Calculated properties

Compound, Symmetry, System, Method, Remark, Result, experiment
Cd₂SnO₄, -, "(010)-oriented slab, about 10 Å thick", PBE, -, electron affinity 5.2 eV, -
AgAl₃(001) surface, C2/m, 4.8 Å film, LDA, -, density of states within about 0.2 eV of the Fermi level 0.371 states/eV per atom, -
ordered Ba₀.₂₅Sr₀.₇₅SnO₂, P1, -, SevenNet-l3i5+D3(BJ) (machine-learned potential), -, formation energy -2.1 eV/atom, -
rhombohedral perovskite BaTiO₃, -, -, LDA, -, lattice constant a 5.601 Å; lattice constant c 6.872 Å; density 6.222 g/cm³; mean distance to the nearest neighbour 2.067 Å; mean distance from Ti to its 6 nearest neighbours 1.984 Å, "a = 5.654, c = 6.954 Å (diffraction); BaTiO3 (P4mm): density = 6.017 g/cm³ (theoretical (fully dense) density)"
Co₃NiCu, Imm2, -, PBE, -, lattice constant a 2.496 Å; lattice constant b 3.538 Å; lattice constant c 12.55 Å; density 8.963 g/cm³; mean distance to the nearest neighbour 2.453 Å; shortest distance between two atoms 2.410 Å, -
Bi3SbO2S4, -, sheet, HSE06+D3(BJ), doubtful: it includes the strain energy of another functional's geometry, energy of mixing from Sb2OS2 and Bi2OS2 as such sheets -22.48 meV/atom, -
Mg₂Ti₃SnO₁₀, Cm, -, rigid-ion Morse (force field), -, shear modulus (Hill average) 74.16 GPa; Young's modulus (Hill average) 192.7 GPa; highest zone-centre vibration of the computed cell 876.1 cm⁻¹; energy of mixing from MgTi2O5 and MgSn2O5 in the Cmcm structure 11.97 meV/atom; Poisson's ratio (Hill average) 0.299; longitudinal speed of sound in a polycrystal 7.956 km/s, -
BN, P-6m2, "freestanding sheet, 2 layers", LDA, doubtful, ionization potential 6.1 eV, -
WMo₂Re₂S₁₀, Cm, "freestanding sheet, 1 layer", PBE, -, electron affinity 4.3 eV, -
wurtzite MgO(10-10) surface, P6₃mc, 11.5 Å film, PBE, -, electron affinity 2.6 eV, MgO (Fm-3m): electron affinity = 1.2 eV
ordered Sn₀.₅Ge₀.₅Bi₂Te₄, Cm, -, SevenNet-l3i5+D3(BJ) (machine-learned potential), -, lowest optical phonon at the zone centre (negative if imaginary) 29.97 cm⁻¹, -
YBi2SbS6, Cm, -, vdW-DF-C09, -, volume 25 Å³/atom, -
CuAu-type PtNi(110) surface, -, 5.7 Å film, PBE, doubtful: it includes the strain energy of another functional's geometry, surface energy 2.3 J/m2, -
Cu₄TiS₄(001) surface, I-42m, 16.0 Å film, PBE, -, electron affinity 4.6 eV, -
TaMo₂, Fmmm, -, PBEsol, -, volume 16 Å³/atom, -
Ta₂TiC₃, I4/mmm, "Zr dopant on a Ti site, 1 in 5", SevenNet-l3i5 (machine-learned potential), -, substitution energy 0.3 eV, -
GaAlO3, R-3, "(0001) surface, 17.9 Å film", PBE, -, ionization potential 6.5 eV, -
SnGeO4, P21/c, -, PBEsol, -, volume 10 Å³/atom, -
FeCo₂, Cmcm, -, PBEsol, -, density of states within about 0.2 eV of the Fermi level 1.135 states/eV per atom; spin polarisation near the Fermi level -37.99 %; largest spin moment on one atom 2.370 μB, -
ordered CdSn₀.₅Ge₀.₅O₃, R3, "In dopant on a Ge site, 1 in 4", PBEsol, -, lattice constant a 5.459 Å; lattice constant c 13.76 Å; mean distance from the doped site to its 6 nearest neighbours 2.122 Å; change in volume per atom 3.852 %, -
TiMoSi₂(100) surface, Imm2, 9.2 Å film, PBEsol, -, mean distance to the nearest neighbour 2.513 Å; distance between the film's outermost nuclei 7.578 Å; shortest distance between two atoms 2.452 Å, -
PtSTe(11-20) surface, P3m1, 3.8 Å film, PBE, -, electron affinity 4.1 eV, -
TiVSi₄(010) surface, Amm2, 3.5 Å film, PBEsol, -, mean distance to the nearest neighbour 2.442 Å; distance between the film's outermost nuclei 2.724 Å; shortest distance between two atoms 2.376 Å, -
NiFe(10-10) surface, R-3m, 5.7 Å film, LDA, doubtful: it includes the strain energy of another functional's geometry, surface energy 3.0 J/m2, -